rhombohedral Pb₂BiTaO₆ (No. 148) was studied in PBEsol, where its energy of formation equals -1.78 eV per atom.
cubic zinc telluride (No. 216) was studied in r2SCAN+D4, where its shear modulus (Hill average) equals 23.17 GPa, its Young's modulus (Hill average) equals 60.29 GPa, its elastic constant C11 equals 70.33 GPa, its elastic constant C12 equals 40.67 GPa and its elastic constant C44 equals 31.24 GPa. In the lab, ZnTe (F-43m) shows a shear modulus of 23.4 GPa, a Young's modulus of 61.1 GPa, a C11 of 72.2 GPa (cubic), a C12 of 40.7 GPa (cubic) and a C44 of 30.8 GPa (cubic).
Within LDA, cubic silver (No. 225) is found to have a volume of 16.0 Å³ per atom. When Ag (Fm-3m) is measured, the volume is 17.05 Å³/atom (293 K, diffraction).
trigonal PbSi₂CGe₂ (No. 156) was studied in PBE, where its density of states within about 0.2 eV of the Fermi level equals 0.306 states/eV per atom.
A free-standing 2D crystal of ordered Hf₀.₅Ti₀.₅SeTe was studied in PBE, where its lattice constant a equals 3.731 Å, its lattice constant b equals 6.514 Å, its mean distance to the nearest neighbour equals 2.680 Å and its height between the outermost atoms equals 3.719 Å.
orthorhombic ordered Ta₀.₅Nb₀.₅N (No. 38) (+0.5% strain applied along the [100] axis) was studied in r2SCAN, where its lattice constant a equals 5.640 Å, its lattice constant b equals 2.958 Å, its lattice constant c equals 15.37 Å, its density equals 11.73 g/cm³, its mean distance to the nearest neighbour equals 2.203 Å and its shortest distance from N to its first shell of neighbours equals 2.192 Å.
Within PBE, monoclinic AgAlSSe (No. 9) ((010)-plane biaxial strain: -1.5%) is found to have a lattice constant a of 8.192 Å, a lattice constant b of 8.449 Å, a lattice constant c of 6.650 Å, a density of 4.441 g/cm³, a mean distance to the nearest neighbour of 2.372 Å and a shortest distance from Ag to its first shell of neighbours of 2.539 Å.
trigonal In₅SbSe₂Te₇ (No. 156) was studied in r2SCAN+rVV10, where its energy of formation equals -0.38 eV per atom.
hexagonal GaBSb₂ (No. 187) was studied in rVV10, where its mean Fermi velocity equals 4.037 10⁵ m/s.
orthorhombic Ge₃N₂O₃ (No. 36) was studied in WC, where its computed smallest direct gap equals 0.838 eV.
Within LDA (VWN), tetragonal NaCaSb (No. 129) is found to have a hole mass (harmonic mean over directions) of 1.813 m_e.
Na2ZrWS4 (P-6m2) (+0.5% biaxial strain in the (11-20) plane) was studied in PBEsol, where its density of states within about 0.2 eV of the Fermi level equals 0.723 states/eV per atom.